Mg3BN3 in P4/mmm, +2% biaxial strain in the (001) plane
functional: DFT (LDA)
V/N: 10.6 Å³/atom
experiment: unstrained Mg3BN3 (P63/mmc): volume 12.46 Å³/atom (diffraction)

AgBiTe2 in R-3m, started as R-3m
functional: PET-OMAD-S (machine-learned potential)
V/N: 28.2 Å³/atom
experiment: AgBiTe2 (P-3m1): volume 29.89 Å³/atom (diffraction)

CCl3F3Si in C2/m, at 3 GPa
functional: r2SCAN+D4
V/N: 17.3 Å³/atom
experiment: CCl3F3Si (C2/m) at ambient pressure: volume 21.24 Å³/atom (diffraction)

body-centered cubic Pd
functional: DFT (LDA)
V/N: 14.3 Å³/atom
experiment: Pd (Fm-3m): volume 14.75 Å³/atom (diffraction)

Ni4Al5 in P-1
functional: DFT-PBEsol
V/N: 12.3 Å³/atom

ordered In0.8Ga0.2As in I-4
functional: PET-OMat-S (machine-learned potential)
V/N: 28.4 Å³/atom

Hf3Rh5 in Pbam
functional: DFT-r2SCAN
V/N: 16.1 Å³/atom
experiment: volume 15.90 Å³/atom (diffraction)

Ba2CaMoO6 in I4/m
functional: DFT-PBEsol
V/N: 14.5 Å³/atom
experiment: Ba2CaMoO6 (Fm-3m): volume 14.71 Å³/atom (diffraction)

Rh2CuAl in P2/m
functional: DFT-PBEsol
V/N: 13.1 Å³/atom

ScP in P63/mmc, started as NiAs type
functional: PET-OMAD-S (machine-learned potential)
V/N: 18.8 Å³/atom
experiment: ScP (Fm-3m): volume 18.74 Å³/atom (diffraction)

CSe2 in P42/mnm
functional: HSE06+D3
V/N: 35.7 Å³/atom

AgGaSe2 in P-4m2
functional: DFT-r2SCAN
V/N: 24.8 Å³/atom
experiment: AgGaSe2 (I-42d): volume 24.26 Å³/atom (diffraction)

TlH2N in P21/m
functional: r2SCAN+rVV10
V/N: 13.2 Å³/atom

Ti3Cu4 in I4/mmm
functional: DFT-r2SCAN
V/N: 13.8 Å³/atom
experiment: volume 13.86 Å³/atom (diffraction)

TiCoCuZn in F-43m
functional: GAM
remark: doubtful
V/N: 13.4 Å³/atom

OsO3 in P6/mmm
functional: DFT-HSE06
V/N: 10.1 Å³/atom

Nb2SbO7F in Cmmm, -3% biaxial strain in the (001) plane
functional: SevenNet-l3i5 (machine-learned potential)
V/N: 11.8 Å³/atom

Ga4In3P5As2 in R3m, +3% biaxial strain in the (0001) plane
functional: DFT-PBEsol
V/N: 24.1 Å³/atom

C6H4F8N2O6 in P-1, at 1 GPa
functional: r2SCAN+D3(BJ)
V/N: 9.8 Å³/atom
experiment: C6H4F8N2O6 (P-1) at ambient pressure: volume 11.69 Å³/atom (293 K, diffraction)

Y3Ni2CuAl3 in P-62m
functional: DFT-PBEsol
V/N: 17.9 Å³/atom

InGa2B2Bi5 in R3m, +3.6% biaxial strain in the (0001) plane
functional: DFT-r2SCAN
V/N: 30.2 Å³/atom

Fe2Pt2Ni7 in C2/m
functional: PET-OMat-S (machine-learned potential)
V/N: 11.9 Å³/atom

C18H12N4 in P-1, at 0.5 GPa
functional: r2SCAN+D3(BJ)-ATM
V/N: 10.2 Å³/atom
experiment: C18H12N4 (P-1) at ambient pressure: volume 11.19 Å³/atom (295 K, diffraction)

BaMgSeSO8 in R3, at 7.5 GPa
functional: CHGNet 0.3.0 (machine-learned potential)
V/N: 12.3 Å³/atom